We ran DFT (r2SCAN) on orthorhombic Rh3 Y1 Zn2 (Cmmm) and found that its computed band gap is 0.00 eV.

We ran r2SCAN+rVV10 on trigonal Br1 I1 Zr1 (P-3m1) (temperature: 300) and found that its lattice thermal conductivity along the most conductive direction at room temperature (dispersion-corrected r2SCAN) is 15.4 W/(m·K), its lattice thermal conductivity along the least conductive direction at room temperature (BTE, r2SCAN) is 0.76 W/(m·K), its ratio of the largest to the smallest principal lattice thermal conductivity at room temperature in r2SCAN with van der Waals interactions is 20.2, its directionally averaged lattice thermal conductivity κ_l at room temperature for a monoisotopic composition (Peierls–Boltzmann equation, r2SCAN) is 10.67 W/(m·K), its mean fractional phonon linewidth ⟨Γ/ω⟩ at room temperature from vdW-corrected r²SCAN is 0.6 % and its wave-like tunneling fraction of the lattice thermal conductivity at room temperature from the Boltzmann transport equation with r2SCAN is 1 %.

When orthorhombic Cl1 Sc1 Te1 (Cmcm) is calculated with vdW-DF3-opt2, the total magnetic moment per atom is 0.00 μ_B/atom.

When orthorhombic Ba1 K4 S8 V2 (Ibam) is calculated with r2SCAN+rVV10, the density is 2.69 g/cm^3, the signed distance to the hull of all other phases (positive above) is -8 meV/atom and the E_coh per atom is 4.20 eV per atom.

When SnF (P6/mmm) is calculated with vdW-DF-cx, the formation energy per atom is -1.52 eV per atom.

We ran DFT (r2SCAN) on cubic Co1 H6 Mg1 Na1 (F-43m) and found that its static relative permittivity is 8.9.

We ran r2SCAN with spin-orbit coupling on triclinic Hg2 Pb1 S2 Se1 (P1) and found that its valley splitting energy at the top of the valence band with the r2SCAN meta-GGA is 49 meV.

When ZnC5 (P-3m1) is calculated with r2SCAN+rVV10, from the optical spectrum, the intraband plasma frequency is 3.82 eV.

We ran a learned potential, Reuss's bound at 300 K, on a structure that the potential relaxed and DFT didn't on orthorhombic Ga2 Sc1 (Imma) and found that its bulk modulus in the Reuss approximation at room temperature computed with a machine-learned force field is 78.8 GPa.

We ran DFT (r2SCAN) on GaAlN2 (Pmn21) and found that its high-frequency dielectric constant ε_∞ (r2SCAN) is 4.79. As measured, Al0.5Ga0.5N (alloy, P63mc) has an electronic permittivity of 4.4 (film, in the basal plane, infrared ellipsometry).

When LaH (Fm-3m) is calculated with DFT (PBEsol), the total magnetic moment per atom is 0.00 μ_B/atom.

We ran DFT (r2SCAN) on CaRhSn2 (Cmcm) and found that its V/N is 22.2 Å³ per atom.

We ran G0W0@r2SCAN on K2TiO3 (Cmc21) (gap: G0W0) and found that its computed G0W0 direct quasiparticle gap is 6.44 eV.

When GaSb (I-4m2) is calculated with r2SCAN+rVV10, from the optical spectrum, the intraband plasma frequency is 8.61 eV.

We ran DFT (r2SCAN) on trigonal H4 Ta1 Ti1 (P3m1) and found that its total magnetic moment per atom is 0.00 μ_B/atom.

We ran r2SCAN+rVV10 on tetragonal Mo1 Sb4 (P4/mcc) and found that its formation energy per atom is 0.10 eV per atom.

We ran DFT (r2SCAN) on orthorhombic Pd3 Te2 (Cmcm) and found that its solar absorptivity of a planar surface is 35 %, its −Re(ε)/Im(ε) at a wavelength of 633 nm is 0.83, its reflectivity at 633 nm is 66 % and its T_vis (daylight, 10 nm thick film) is 38 %.

We ran Boltzmann equation in PET-MAD, on a structure that the potential relaxed and DFT didn't on orthorhombic Ca1 O6 Pd1 Pt2 (Cmmm) (temperature: 300) and found that its wave-like tunneling fraction of κ_L at room temperature from the Boltzmann transport equation with a machine learning potential is 0.0 %, its τ_4ph⁻¹/τ_tot⁻¹ for heat-carrying phonons at room temperature (machine-learned potential, Boltzmann equation) is 5 % and its phonon MFP at 50% of cumulative κ_L at room temperature from the Boltzmann transport equation with an MLIP is 151.7 nm.

When triclinic F4 In1 O1 Ta1 (P-1) is calculated with r2SCAN+rVV10, the density is 5.71 g/cm^3, the signed distance to the hull of all other phases (positive above) is 17 meV/atom and the E_coh per atom is 5.47 eV per atom.

When monoclinic Cl1 I1 Zr1 (P2₁/m) is calculated with a calculation of effective masses (r2SCAN on HSE06+D3's structure, without spin-orbit coupling), the hole effective mass in the lightest direction is 0.59 m0, the m_h* along the heaviest direction is 1.50 m0, the m*_DOS,h is 1.38 m0, the vertical energy spacing from the valence band edge to the next band below is 0.77 eV and the smallest separation ΔE_min to the next band for near-edge hole states is 0.60 eV.

When CsTaNbTe4 (Pmm2) is calculated with vdW-DF3-opt2, the V/N is 33.0 Å³ per atom.

We ran the Bethe-Salpeter equation (on r2SCAN's bands) on matlockite-type CaIF (P4/nmm) and found that its E_b^BSE (lowest singlet exciton) is 0.660 eV, its E(first bright exciton) − E(S_1) is 103 meV, its total oscillator strength per unit volume of the lowest-energy bright exciton is 7.61 per nm³ and its exciton singlet–triplet splitting is 136.7 meV.

When hexagonal Bi1 Nb1 Se2 (P-6m2) is calculated with r2SCAN+rVV10, the spectral width of the hyperbolic region is 0.51 eV, the chroma C* is 7, the lightness L* is 69, the a* (CIE 1976 L*a*b*) is 3, the b* (yellowness/blueness) is -7 and the plasma energy (minimum over polarisation directions) is 1.49 eV.

When trigonal F6 Li2 Ni1 (P312) is calculated with r2SCAN+U, the shear modulus μ is 25 GPa and the Young's modulus of elasticity is 63 GPa.